First-principles data

## Hf1 O8 Si2 Zr1 [I-4]
HSE06@PBE results
theoretical maximum gap around the Fermi energy: 6.388 eV
theoretical energy separation between the highest filled and lowest empty states: 6.388 eV

## Al1 In1 N4 Sc2 [Pmm2], Ga incorporated on the Al sublattice, 1 in 4
B3LYP results
theoretical maximum gap around the Fermi energy: 2.894 eV
theoretical energy separation between the highest filled and lowest empty states: 2.894 eV

## Mg3 O4 Zn1 [Pm-3m]
HSEsol results
theoretical maximum gap around the Fermi energy: 3.848 eV
theoretical energy separation between the highest filled and lowest empty states: 3.848 eV

## Ge3 N8 Zr3 [C2], Al incorporated on the Ge sublattice (site 2 of 2), 1 in 6
HSEsol results
theoretical maximum gap around the Fermi energy: 2.207 eV
theoretical energy separation between the highest filled and lowest empty states: 0.000 eV
M_tot per cell: 1 μ_B
maximum spin magnetic moment on a single atom: 0.204 μ_B

## Cd1 Hf1 O3 [R32]
r²SCAN+rVV10 results
theoretical maximum gap around the Fermi energy: 2.745 eV
theoretical energy separation between the highest filled and lowest empty states: 2.745 eV

## Se1 Te2 Zn3 [I-4m2], neutral Te monovacancy, 30-atom cell
LDA results
theoretical maximum gap around the Fermi energy: 1.221 eV
theoretical energy separation between the highest filled and lowest empty states: 1.221 eV

## Ge1 N8 Si4 Sn1 [Pm]
GGA-PBEsol results
theoretical maximum gap around the Fermi energy: 2.724 eV
theoretical energy separation between the highest filled and lowest empty states: 2.724 eV

## Bi1 Sb1 Se1 Te2, P incorporated on the Te sublattice (site 2 of 4) in a sheet, 1 in 8
PBE+D3(BJ) results
theoretical maximum gap around the Fermi energy: 0.586 eV
theoretical energy separation between the highest filled and lowest empty states: 0.000 eV

## YbMg2SbBi [P3m1], K substituting for Yb, 16.7% K
r²SCAN+rVV10 results
remark: 4f levels left out
theoretical maximum gap around the Fermi energy: 1.118 eV
theoretical energy separation between the highest filled and lowest empty states: 0.000 eV

## Ge1 N8 Si5 [I-4], neutral N monovacancy (next to 1 Ge and 2 Si), 28-atom cell
HSE results
theoretical maximum gap around the Fermi energy: 1.640 eV
theoretical energy separation between the highest filled and lowest empty states: 1.170 eV
M_tot per cell: 1 μ_B
maximum spin magnetic moment on a single atom: 0.072 μ_B

## perovskite LaScO3, neutral antisite La on the Sc sublattice, 40-atom cell
GGA-PBEsol results
theoretical maximum gap around the Fermi energy: 3.773 eV
theoretical energy separation between the highest filled and lowest empty states: 3.773 eV
measured: undoped LaScO3 (Pnma): band gap = 6.0 eV (onset of optical conductivity)

## alpha-KHF2 [I4/mcm], Na incorporated on the K sublattice, 1 in 8
PBE+D3(BJ) results
theoretical maximum gap around the Fermi energy: 7.228 eV
theoretical energy separation between the highest filled and lowest empty states: 7.228 eV